First-principles data

| compound | space group | case | functional | remark | result | experiment |
|---|---|---|---|---|---|---|
| PtGeSSe | P4mm | - | MACE-MPA-0 (machine-learned potential) | - | highest zone-center phonon frequency of the computed cell 306.5 cm⁻¹ | - |
| TiMo₆ intermetallic | Fmmm | -2.4% isotropic strain within the (010) plane | DFT-LDA | - | theoretical electronic band gap 0.00 eV | - |
| L12 Fe₃Ga | - | -2.4% strain along the [001] axis, no transverse cell relaxation | GGA-PBE | without LO-TO splitting | maximum zone-center phonon frequency (no LO-TO splitting) 304 cm⁻¹ | - |
| SnGeSi₂O₈ | P1 | biaxially strained by +3% in the (001) plane, cell otherwise fixed | r²SCAN | - | strain-induced change in total energy 8.186 meV per atom; average of the two in-plane principal stresses (tension taken as positive) 3.108 GPa | - |
| Cr3Si-type V₃As | - | +0.5% isotropic strain within the (110) plane | r²SCAN | - | cell volume per atom 13.1 Å^3/atom | - |
| scandium aluminum antimonide (ScAlSb₂) | R3m | - | GGA-PBEsol | doubtful: it includes the strain energy of another functional's geometry | heat of formation -0.20 eV atom⁻¹ | - |
| LiSbO₂ | R3̄m | - | GGA-PBE | - | cell volume per atom 13.0 Å^3/atom | - |
| LaZn intermetallic | Pm3̄m | - | SevenNet-l3i5 (machine-learned potential) | - | heat of formation -0.33 eV atom⁻¹ | formation enthalpy -59.99 kJ/mol (powder, 298 K, solution calorimetry in liquid tin) |
| W₂Se₃Te | Imm2 | -1% isotropic strain within the (010) plane | PBE+D3(BJ) | - | longest Se–X distance (X = first-shell neighbor) 2.542 Å; ε_⊥ (normal to the (010) plane) 0.447 % | - |
| Ti₆SeS₅ | P6̄m2 | +0.75% isotropic strain within the (0001) plane | GGA-PBEsol | - | ε_⊥ (normal to the (0001) plane) -0.491 % | - |
| ZrS2 | - | sheet | PET-OMat-S (machine-learned potential) | - | lowest q = 0 optical phonon frequency ν_opt (minus sign if imaginary) 128.7 cm⁻¹ | - |
| elpasolite Cs₂LiYCl₆ | - | +2% [110] uniaxial strain | GGA-PBEsol | without LO-TO splitting | maximum zone-center phonon frequency (no LO-TO splitting) 279 cm⁻¹ | - |
| Sc₂CS | P3m1 | - | GGA-PBE | - | a-axis length 3.803 Å; cell length c 6.399 Å; density 2.777 g/cc; mean nearest-neighbour distance 2.210 Å; shortest C nearest-neighbour distance 2.050 Å; longest C–X distance (X = first-shell neighbor) 2.265 Å | - |
| TaSi₄C₅ | R3m | - | PET-OMat-S (machine-learned potential) | - | K_0 201 GPa | - |
| In₃Sn intermetallic | Cmmm | +1.5% isotropic strain within the (010) plane | DFT-LDA | - | theoretical electronic band gap 0.00 eV | unstrained In3Sn (I4/mmm): band gap 0 eV (a metal, no gap) |
| Ge₃SiO₈ | C2/m | - | GGA-PBEsol | - | cell volume per atom 9.0 Å^3/atom | - |
| C₃Si₅ | Cmm2 | - | GGA-PBEsol | - | N(E) within ~0.2 eV of E_F 0.345 states/eV per atom | - |
| gallium aluminum selenide (GaAlSe₃) | C2/m | P = 2 GPa | HSE06@PBE | - | theoretical lowest direct band-gap energy E_dir 1.095 eV | - |
| AsAlN₂ | P3m1 | at the lattice parameters of InAlN₂ | HSE06+D3(BJ) | - | theoretical electronic band gap 0.00 eV | - |
| LiFePO₄ | I4̄ | AFM, alternating (101) planes | GGA-PBE | - | cell volume per atom 12.4 Å^3/atom | LiFePO4 (Pnma): volume 10.41 Å³/atom (diffraction) |
| MnFeNi₂ intermetallic | Imm2 | -0.5% isotropic strain within the (100) plane | GGA-PBEsol | - | cell volume per atom 10.6 Å^3/atom | - |
| Hf₂S₂SeTe | P3m1 | - | PBE+D3(BJ) | - | heat of formation -1.21 eV atom⁻¹ | - |
| Nb₃CN₂ | Amm2 | - | GGA-PBEsol | - | cell volume per atom 11.5 Å^3/atom | - |
| BaNiSe2 | R-3m | +2% biaxial strain in the (0001) plane, other dimensions held | optB88-vdW | - | largest local spin magnetic moment μ_spin 1.196 Bohr magnetons | - |
| MoSiC₂ | R3m | - | PET-MAD-S 1.6 (machine-learned potential) | - | K_0 214 GPa | - |
| Zr₂V₂GeSi | P4mm | - | PET-OMat-S (machine-learned potential) | - | elastic stiffness constant C44 90.59 GPa; isotropic Poisson ratio (VRH) 0.341 | - |
| InGaSTe | Pmn2₁ | - | HSE06@PBE | - | theoretical lowest direct band-gap energy E_dir 1.540 eV | - |
| cubic BaTiO3 | Pm-3m | - | revPBE | - | cell volume per atom 13.3 Å^3/atom | volume 12.86 Å³/atom (diffraction) |
| manganese zinc oxide (MnZn₅O₆) | Cm | - | GGA-PBE | not the ground state | N(E) within ~0.4 eV of E_F 0.061 states/eV per atom; degree of spin polarisation around E_F 69.42 %; largest local spin magnetic moment μ_spin 3.835 Bohr magnetons | - |
| nickel oxide (NiO) | - | freestanding sheet, at the lattice parameters of SnO | GGA-PBE | - | mean nearest-neighbour distance 1.925 Å; height difference Δz between the highest and lowest atoms 0.004 Å; Ni-site bond length averaged over the 4 nearest neighbours 1.925 Å | - |
| GaI₃O₉ | P6₃ | - | DFT-LDA | - | electron effective mass m* 0.77 m_0 | - |
| SnGeBi₂Te₅ | R3m | +3% shear deformation between [11̄00] and [0001] | optB88-vdW | - | theoretical lowest direct band-gap energy E_dir 0.390 eV | - |